First-principles data

| Compound | Symmetry | Case | Theory | Remark | Average volume per atom [Å³/atom] | experiment |
|---|---|---|---|---|---|---|
| D022 NbPd₃ | I4/mmm, No. 139 | - | GGA-PBEsol | - | 14.9 | volume 14.90 Å³/atom (diffraction) |
| chlorothiazide (C₇H₆ClN₃O₄S₂) | P1, No. 1 | biaxial ε_∥ = +0.5%, (001) plane | r2SCAN+D3(BJ) | - | 11.3 | unstrained C7H6ClN3O4S2 (P1): volume 11.34 Å³/atom (130 K, diffraction) |
| ordered ZnS₀.₇₅Te₀.₁₂₅Se₀.₁₂₅ | Pm, No. 6 | - | GGA-PBEsol | - | 20.6 | - |
| C₂₂H₁₄N₂ | P2₁/c, No. 14 | at p = 4.5 GPa | HSE06+D3(BJ) | - | 7.7 | C22H14N2 (P21/c) at ambient pressure: volume 9.59 Å³/atom (293 K, diffraction) |
| Co₃Mo₃Ru₂ | Pmm2, No. 25 | - | HSE | doubtful | 13.9 | - |
| ZrMo2C2 | Immm | - | r²SCAN | - | 13.4 | - |
| Cd₆PbS₃Se₄ | R3m, No. 160 | - | GGA-PBEsol | - | 22.0 | - |
| BaCaSnBiO6 | F-43m | at 9 GPa | r²SCAN | - | 14.2 | - |
| SrAuAs | P63/mmc | - | r²SCAN | - | 24.8 | - |
| AlSb | Pa-3, No. 205 | - | PET-OMat-S (machine-learned potential) | - | 27.5 | AlSb (F-43m): volume 28.86 Å³/atom (diffraction) |
| CoNi₄PdPt₂Si₄ | Fmm2, No. 42 | - | r²SCAN | - | 12.2 | - |
| Sb₂Sc₃Se | Immm, No. 71 | - | HSE | - | 23.5 | - |
| IrLa₄O₇ | C2/m, No. 12 | - | GGA-PBEsol | - | 15.1 | - |
| CLa₂NNi₄Sb₂ | C2/m, No. 12 | under uniaxial strain of -1.5% in the [010] direction | r²SCAN | - | 16.5 | - |
| ordered PbZnS₁.₅Te₀.₅ | Amm2, No. 38 | - | GGA-PBEsol | - | 26.9 | - |
| B₄Cr₂InV | Pmmm, No. 47 | - | MS1 | - | 9.6 | - |
| FeNiRh₂Zr₈ | P42₁2, No. 90 | biaxial ε_∥ = -2.25%, (001) plane | r²SCAN | - | 18.8 | - |
| L12 TiCo3 | Pm-3m | +1.5% biaxial strain in the (110) plane | LDA | doubtful | 10.9 | unstrained TiCo3 (Pm-3m): volume 11.38 Å³/atom (diffraction) |
| B₂O₆SrTl | R-3, No. 148 | - | r2SCAN-L | - | 13.2 | - |
| Ca2FeO3Cl | P4/nmm | +2% biaxial strain in the (001) plane | GGA-PBEsol | - | 14.2 | unstrained Ca2FeO3Cl (P4/nmm): volume 14.44 Å³/atom (diffraction) |
| WV2C | Cmcm | +3% uniaxial strain along [100] | GGA-PBEsol | - | 11.2 | - |
| Hf2GeSiO8 | P-4m2 | +1% biaxial strain in the (001) plane | GGA-PBEsol | - | 11.9 | - |
| trigonal BaSi2 | P-3m1 | +0.75% biaxial strain in the (11-20) plane | r²SCAN | - | 25.8 | unstrained BaSi2 (P-3m1): volume 25.20 Å³/atom (diffraction) |
| LuAgMo2O8 | P-3m1 | at 10 GPa | r²SCAN | - | 14.4 | - |
| LaNiO3 | R-3c | +3% biaxial strain in the (0001) plane | r²SCAN | - | 11.5 | unstrained LaNiO3 (R-3c): volume 11.25 Å³/atom (diffraction) |
| Al₂CoCuRu₂Ti₂ | I-4, No. 82 | - | GGA-PBEsol | - | 13.2 | - |
| GaMn₅ | Cmmm, No. 65 | - | MACE-MPA-0 (machine-learned potential) | doubtful: it relaxed to a cell whose proportions differ from the given one's by over 8% | 11.8 | - |
| CuGa₄InSe₈ | P-42m, No. 111 | - | PET-OMAD-S (machine-learned potential) | - | 23.9 | - |
| AsGaIn₅Sb₅ | P3m1, No. 156 | biaxial ε_∥ = +1.5%, (0001) plane | r²SCAN | - | 33.7 | - |
| CH3N3O2S | P-1 | +2% uniaxial strain along [001] | rVV10 | - | 11.2 | unstrained CH3N3O2S (P-1): volume 11.45 Å³/atom (120 K, diffraction) |
| Bi₃CuNa₂S₈Zr | C2/m, No. 12 | - | HSE | - | 23.5 | - |
| O₈Ru₂TaV | Imm2, No. 44 | biaxial ε_∥ = +2.4%, (010) plane | r²SCAN | - | 10.9 | - |